cesium aluminum hydride (Cs₂AlH₃) (P6₃mc); DD-r²SCANH with spin-orbit coupling; calculated band gap 2.93 eV
lead iron titanium oxide (PbFe₃Ti₄O₁₂) (Im3̄); r²SCAN+U; volume 10.7 Å³/atom
scandium nickel antimonide (ScNi₄Sb) (F4̄3m); DFT-r2SCAN; volume 13.4 Å³/atom
Bi2ThO3Se2 (P4/nmm); DFT-HSE06; calculated least direct gap 1.19 eV
silver beryllium phosphide (AgBeP) (F4̄3m); DFT-HSE06; calculated band gap 0.00 eV
C14 ZrV₂, ISPIN = 1; DFT-r2SCAN; volume 16.4 Å³/atom [expt.: ZrV2 (Fd-3m): volume 17.09 Å³/atom (diffraction)]
calcium vanadium oxide (Ca₅V₄O₉) (I4/mmm); DFT-r2SCAN; largest altermagnetic splitting 0.09 eV; mean altermagnetic splitting 0.012 eV; lead of the best altermagnetic order over the best other 17.7 meV per magnetic atom
manganese selenide (MnSe) (P4/nmm); DFT-PBE; largest atomic moment 3.62 μB; magnetisation 0.00 T; size of the spin polarisation at Fermi level 0.0 %; lead of parallel spins over the best other order -251.4 meV per magnetic atom
CrOsO4 (Pnc2); DFT-r2SCAN; calculated band gap 0.19 eV
calcium europium tantalum oxide (Ca₂EuTaO₆) (R3̄); DFT-r2SCAN; magnetic moment 0.60 μB/atom
Sr-Hg compound SrHg₂ (I4/mmm); DFT-r2SCAN; density 9.61 g/cm³; energy above competing phases 49 meV/atom; cohesive energy 1.42 eV/atom; states at Fermi level 0.30 per eV per atom
C14 TaV₂; DFT-PBE; bulk modulus 199 GPa [expt.: TaV2 (C15, Fd-3m): bulk modulus 194 GPa (298 K)]
manganese phosphide (MnP₂) (Pnnm), double counting: fixed, kelvin: 600; PBEsol+DMFT at 600 K with a fixed double counting; magnetic ions' share of the states at the poorer edge of the gap by DMFT, taken as 0 if there is no gap or a wide band sets it 0.0 %
samarium aluminum germanide (SmAl₂Ge₂) (P3̄m1); DFT-r2SCAN; volume 21.2 Å³/atom
Zr-Cd-In compound ZrCdIn₂ (I4/mmm); DFT-r2SCAN; density 8.21 g/cm³; cohesive energy 3.18 eV/atom; states at Fermi level 0.41 per eV per atom
copper palladium oxide (Cu₅Pd₂O₈) (C2/m); DFT-r2SCAN; calculated band gap 0.00 eV